Calculated properties

PBE predicts that triclinic Ga$_{2}$Cs$_{2}$TeS$_{3}$ (P1) has a computed band gap of 2.5 eV.
HSE06@PBE predicts that orthorhombic calcium lead oxide Ca$_{2}$PbO$_{4}$(0 1 0) surface (Pbam) (film thickness 14.9 Å) has a computed band gap of 2.7 eV. In the lab, bulk Ca2PbO4 (orthorhombic, Pbam) shows a band gap of 2.94 eV (powder).
PBE gives fluorite-type CoSi$_{2}$(1 1 0) surface (film thickness 11.3 Å) a computed band gap of 0.0 eV.
LDA gives tetragonal zirconium titanium nitride ZrTi$_{2}$N$_{3}$ (I4/mmm) a computed band gap of 0.0 eV.
PW91 predicts that AuCu3-type In$_{3}$Sc has a computed band gap of 0.0 eV.
HSE06+D3(BJ) gives trigonal Te(0001) surface (film thickness 8.0 Å) a computed band gap of 0.0 eV. Experimentally, bulk Te (hexagonal, P3121) has a band gap of 0.34 eV.
HSE06@PBE predicts that tetragonal tin oxide SnO$_{2}$(1 1 0) surface (I-42d) (film thickness 8.3 Å) has a computed band gap of 3.1 eV. Experiment gives bulk SnO2 (P42/mnm) a band gap of 3.6 eV (bulk).
r2SCAN+rVV10 gives a sheet of monoclinic SnGeSeTe (Pm) (1L nanosheet) a computed band gap of 0.7 eV.
GW (G₀W₀@PBE) gives rhombohedral lithium tantalum niobium oxide Li$_{2}$TaNbO$_{6}$ (R3) a computed band gap of 5.0 eV.
LDA predicts that trigonal gallium aluminum phosphide Ga$_{2}$AlP$_{3}$(11-20) surface (P3m1) (film thickness 5.7 Å) has a computed band gap of 0.3 eV.
PBE0 predicts that Hf2ZrTiO8 (C222) has a computed band gap of 5.3 eV.
r2SCAN+rVV10 predicts that orthorhombic cesium selenide Cs$_{2}$Se$_{3}$ (Cmc2$_{1}$) has a computed band gap of 1.0 eV.
HSE06@PBE gives beta-Si$_{3}$N$_{4}$(0001) surface (P6$_{3}$/m) (film thickness 4.4 Å) a computed band gap of 2.7 eV. When bulk Si3N4 (amorphous) is measured, the band gap is 5.0 eV (approximate value).
HSE06@PBE gives monoclinic SnSi$_{3}$Ge$_{2}$N$_{8}$ (Pm) a computed band gap of 4.0 eV.
HSE06@PBE predicts that rhombohedral indium gallium sulfide InGaS$_{2}$ (R3m) has a computed band gap of 1.6 eV.
LDA gives tetragonal hafnium titanium oxide HfTiO$_{4}$ (I4$_{1}$/amd) a computed band gap of 3.6 eV. Experimentally, HfTiO4 (orthorhombic, Pbcn) has an optical gap of 3.42 eV (film, as deposited, indirect allowed transition, XPS Hf:Ti 0.48:0.52, optical absorption).